Calculated properties

Formula; Space group; Method; Result; measured
chalcopyrite copper gallium disulfide; -; DFT (r2SCAN); "a 5.319 Å; c-axis length 10.513 Å"; a = 5.36 Å (298 K)
In4Te3; Pnnm; DFT (PBE); "a 13.034 Å; cell length b 16.050 Å; c-axis length 4.519 Å"; a = 12.749 Å (single crystal, single-crystal X-ray diffraction, on the paper's own axes)
KZn4(BO3)3; P2/c; PBE0; "a 6.946 Å; cell length b 5.003 Å; c-axis length 12.704 Å; β angle 93.80 degrees"; -
Heusler Rh2MnSn; Fm-3m; hybrid DFT (HSE06); a 6.258 Å; a = 6.242 Å (diffraction)
β-gallia; C2/m; r2SCANh; "a 12.218 Å; cell length b 3.029 Å; c-axis length 5.793 Å; β angle 103.82 degrees"; a = 4.982, c = 13.433 Å (298 K, on the paper's own axes)
Ruddlesden–Popper Sr3Ti2O7; I4/mmm; MS2; "a 3.899 Å; c-axis length 20.334 Å"; a = 3.9, c = 20.38 Å (Sr3Ti2O7 type)
NaYTe4O10; P4_2/nbc; revPBE+D3; "a 8.946 Å; c-axis length 13.532 Å"; a = 8.934, c = 13.485 Å (298 K, diffraction)
alpha-germanium monoselenide; -; r2SCAN-L; "a 11.172 Å; cell length b 3.791 Å; c-axis length 4.668 Å"; a = 10.842, b = 3.839, c = 4.395 Å (295 K, powder XRD, on the paper's own axes)
andradite garnet Ca3Fe2Si3O12; -; r2SCAN+D4; a 12.035 Å; a = 12.033 Å (garnet, cell edge measurement)
orthorhombic dysprosium orthoferrite; -; RPBE; "a 5.694 Å; cell length b 7.743 Å; c-axis length 5.337 Å"; a = 5.304, b = 5.598, c = 7.624 Å (orthorhombic perovskite, powder, 300 K, Pbnm setting, x-ray diffraction, on the paper's own axes)
fluorite-type cobalt disilicide; Fm-3m; vdW-DF2; a 5.473 Å; a = 5.365 Å (300 K)
BaTm2ZnO5; Pnma; r2SCAN+rVV10; "a 12.126 Å; cell length b 5.622 Å; c-axis length 6.935 Å"; a = 12.255, b = 5.678, c = 7.019 Å (diffraction, on the paper's own axes)
CaSnSiO5; C2/c; hybrid DFT (HSE06); "a 6.722 Å; cell length b 8.884 Å; c-axis length 7.195 Å; β angle 113.70 degrees"; a = 6.668 Å (X-ray diffraction, on the paper's own axes)
vacancy-ordered double perovskite cesium hexabromotellurate; Fm-3m; DFT (PBE); a 11.332 Å; a = 10.919 Å (cubic)
HfAg; P4/nmm; rVV10; "a 3.459 Å; c-axis length 6.671 Å"; -
Ba4Cu3Ge20; Pm-3n; optB88-vdW; a 10.781 Å; a = 10.676 Å (diffraction)
chalcopyrite copper indium sulfide; I-42d; optB88-vdW; "a 5.572 Å; c-axis length 11.234 Å"; a = 5.51, c = 11.06 Å (experimental value quoted from Hahn et al.)
La10OSe14; I4_1/acd; revTPSS; "a 15.926 Å; c-axis length 21.001 Å"; a = 15.888, c = 21.014 Å (153 K, diffraction)
hexagonal yttrium disilicide; -; MS2; "a 4.023 Å; c-axis length 4.016 Å"; a = 3.85, c = 4.14 Å (diffraction)
rock salt terbium mononitride; -; DFT (r2SCAN); a 4.926 Å; a = 4.933 Å (NaCl type)
BaSrTi2O6 (BST50); Fm-3m; optB88-vdW; a 7.931 Å; -
EuIn2As2; P6_3/mmc; r2SCANh; "a 4.230 Å; c-axis length 17.944 Å"; a = 4.207, c = 17.889 Å (single crystal, single-crystal X-ray diffraction)
GdCd4O(BO3)3; Cm; B3LYP; "a 8.032 Å; cell length b 15.982 Å; c-axis length 3.555 Å; β angle 100.53 degrees"; -
chalcopyrite copper gallium selenide; I-42d; DFT (PBE); "a 5.678 Å; c-axis length 11.265 Å"; a = 5.618 Å